First-principles data

formula  symmetry  method  remark  ΔE_f [eV per atom]  lab value
AgMo3  Pm-3m, no. 221  DFT-LDA  -  0.36  -
Pd7Li  Fm-3m, no. 225  MACE-MPA-0 (machine-learned potential)  -  -0.15  -
GaIn2N3  Immm, no. 71  AM05  doubtful: it includes the strain energy of another functional's geometry  0.20  -
CSi5  I-4m2, no. 119  DFT (PBEsol)  -  0.23  -
RuNiGe2  P4/mmm  DFT-LDA  doubtful: it includes the strain energy of another functional's geometry  -0.17  -
GaBP2  P3m1, no. 156  DFT (PBEsol)  -  -0.15  -
Ba2NBr  R-3m, no. 166  SevenNet-l3i5 (machine-learned potential)  -  -1.27  -
Ni4LuY3Sb4  P-43m, no. 215  DFT-LDA  -  -0.98  -
VTi2CN2  P3m1, no. 156  DFT (PBEsol)  -  -1.42  -
Al4As3P  P-43m  PET-OMAD-S (machine-learned potential)  -  -0.46  -
AlBN2  P-4m2  DFT (PBE)  -  -0.95  -
ZnCuSTe  R3m, no. 160  PET-OMat-S (machine-learned potential)  -  -0.28  -
ordered K2Se0.25S0.75  Pm-3m, no. 221  PET-OMAD-S (machine-learned potential)  -  -1.09  -
AgCo2Al  P4/mmm, no. 123  DFT (PBE)  -  0.10  -
zinc selenide  P6_3/mmc, no. 194  optB88-vdW  -  -0.44  ZnSe (F-43m): formation enthalpy -160 kJ/mol, or -0.85 eV/atom (298 K, thermochemical tables)
AlBNAs  R3m, no. 160  PBE+rVV10L  -  -0.58  -
PbBa3Se4  Pm-3m, no. 221  DFT (PBEsol)  -  -1.67  -
Al2CuRh  P4/mmm, no. 123  DFT (PBEsol)  -  -0.66  -
B3N2P  I-4m2, no. 119  DFT (PBEsol)  -  -0.62  -
YSc3N  Pm-3m, no. 221  PET-MAD-S 1.6 (machine-learned potential)  -  -0.68  -
ordered Mg0.5Zn0.5Te  R3m, no. 160  DFT-LDA  -  -0.60  -
ordered Ga0.25Sc0.25In0.5N  R-3m, no. 166  PET-OMAD-S (machine-learned potential)  -  -0.44  -
WTiGe2  P4mm, no. 99  r2SCAN meta-GGA  -  -0.14  -
ordered Sc0.5Ga0.5N  P3m1, no. 156  PET-OMat-S (machine-learned potential)  -  -1.05  -
PtHfSi  F-43m, no. 216  vdW-DF-cx  -  -0.99  -
WTiSi  P3m1, no. 156  r2SCAN meta-GGA  -  0.07  -
AlIn2P2Sb  I-4m2, no. 119  r2SCAN meta-GGA  -  -0.36  -
rock-salt hafnium carbide  Fm-3m, no. 225  DFT (PBE)  -  -1.01  formation enthalpy -225.9 kJ/mol, or -1.171 eV/atom (cubic, 298 K)
BaAlGa  P-6m2  DFT (PBE)  -  -0.34  -
aluminium phosphate  I-4, no. 82  DFT (PBEsol)  -  -2.62  AlPO4 (phase not stated): formation enthalpy -1733.8 kJ/mol, or -2.9949 eV/atom (single crystal, 298 K)
Zn2MgSSe2  I-4m2, no. 119  PET-OMat-S (machine-learned potential)  -  -0.90  -
CuIr  P-6m2, no. 187  BLYP  doubtful: it includes the strain energy of another functional's geometry  0.18  -